In experiments on ZnO (P63mc), the highest zone-centre phonon is 551.7 cm⁻¹ (single crystal, 10 K, inelastic neutron scattering). With PET-OMat-S (machine-learned potential), we obtain for trigonal ZnO (space group P3m1) (remark: without LO-TO splitting) a highest-frequency Γ mode without LO–TO splitting of 520 cm-1.
Calculations on Sn2S2SeTe (space group P3m1) (on the lattice of Ti2S2SeTe) with DFT-LDA (remark: without LO-TO splitting) yield a highest-frequency Γ mode without LO–TO splitting of 359 cm-1.
Calculations on tetragonal Pb<sub>2</sub>HfSe<sub>4</sub> (space group I4/mmm) with GGA-PBEsol (remark: without LO-TO splitting) yield a highest-frequency Γ mode without LO–TO splitting of 252 cm-1.
With GGA-PBEsol, we obtain for TlK2RbBr4 (space group P2/m, No. 10) (biaxial ε∥ = +1.2%, (001) plane) (remark: without LO-TO splitting) a highest-frequency Γ mode without LO–TO splitting of 125 cm-1.
Calculations on monoclinic NiPdAg<sub>2</sub>O<sub>4</sub> (space group P2/m) (+2% biaxial strain in the (001) plane) with BEEF-vdW (remark: without LO-TO splitting) yield a highest-frequency Γ mode without LO–TO splitting of 565 cm-1.
With GGA-PBEsol, we obtain for monoclinic AgCuBi<sub>2</sub>S<sub>2</sub>Te<sub>2</sub> (space group C2) (remark: without LO-TO splitting) a highest-frequency Γ mode without LO–TO splitting of 286 cm-1.
With HISS, we obtain for cubic IrAgCuAl (space group F-43m) (remark: without LO-TO splitting) a highest-frequency Γ mode without LO–TO splitting of 280 cm-1.
With r²SCAN, we obtain for orthorhombic Sc<sub>2</sub>Se<sub>3</sub> (space group Immm) (+0.5% uniaxial strain along [010]) (remark: without LO-TO splitting) a highest-frequency Γ mode without LO–TO splitting of 281 cm-1.
When unstrained BiNbO4 (Pnna) is measured, the highest zone-centre phonon is 894 cm⁻¹ (powder, Raman scattering at room temperature). Calculations on BiNbO4 (space group Cmc21) (+2.25% uniaxial strain along [010], other dimensions held) with GGA-PBEsol (remark: without LO-TO splitting) yield a highest-frequency Γ mode without LO–TO splitting of 864 cm-1.
Calculations on orthorhombic Ni<sub>5</sub>Al (space group Cmmm) (-4.5% uniaxial strain along [001], other dimensions held) with r²SCAN (remark: without LO-TO splitting) yield a highest-frequency Γ mode without LO–TO splitting of 380 cm-1.
With r²SCAN, we obtain for trigonal B<sub>2</sub>Al<sub>4</sub>P<sub>5</sub>As (space group P3m1) (remark: without LO-TO splitting) a highest-frequency Γ mode without LO–TO splitting of 712 cm-1.
Calculations on RbMgAuSe2 (space group Cmme) (on the lattice of RbMgAuTe2) with r²SCAN (remark: without LO-TO splitting) yield a highest-frequency Γ mode without LO–TO splitting of 307 cm-1.
Calculations on orthorhombic FeB<sub>2</sub> (space group Pmmn) (on the lattice of RuB2) with r²SCAN (remark: without LO-TO splitting) yield a highest-frequency Γ mode without LO–TO splitting of 714 cm-1.
Calculations on NaInP2Se3S3 (space group P1) with HSE06+D3 (remark: without LO-TO splitting) yield a highest-frequency Γ mode without LO–TO splitting of 575 cm-1.
Calculations on AuInTe2 (space group I-42d) (on the lattice of AgInTe2) with r²SCAN (remark: without LO-TO splitting) yield a highest-frequency Γ mode without LO–TO splitting of 157 cm-1.
Calculations on trigonal Si<sub>4</sub>CGe<sub>3</sub> (space group P3m1) with PET-OMAD-S (machine-learned potential) (remark: without LO-TO splitting) yield a highest-frequency Γ mode without LO–TO splitting of 710 cm-1.